Calculated properties

Within DFT-HSE06, BaIn2O4 (space group P2_1/m, #11) is found to have a computed electronic band gap of 3.7 eV. Measurements on BaIn2O4 (monoclinic, P21/c) find a band gap of 2.8 eV (powder, diffuse reflectance).

the TbNi2Si2 (001) surface (space group I4/mmm, #139) (no spin) was studied in DFT-r2SCAN, where its surface energy σ equals 1.9 J/m2.

the FeB-type YPt (110) surface (space group Pnma, #62) was studied in r2SCAN+rVV10, where its surface energy σ equals 1.6 J/m2.

CuMgGaCl6 (space group Cc) was studied in DFT-r2SCAN, where its formation energy per atom equals -1.4 eV atom⁻¹.

K2PdAs2 (space group Cmcm, #63) was studied in DFT-HSE06, where its computed electronic band gap equals 1.6 eV.

Within DFT-PBEsol, Mg2Ni2Al (space group I4/mmm, #139) is found to have a density ρ of 4.41 g/cm³ and a N(EF) of 0.48 per eV per atom.

Within r2SCAN+rVV10, the MgAgAs-type LuNiSb (110) surface (no spin) is found to have a work function of 3.8 eV.

Within PBE0, caesium hexafluoroplatinate(IV) (Cs2PtF6) (space group P-3m1, #164) is found to have a computed electronic band gap of 5.9 eV.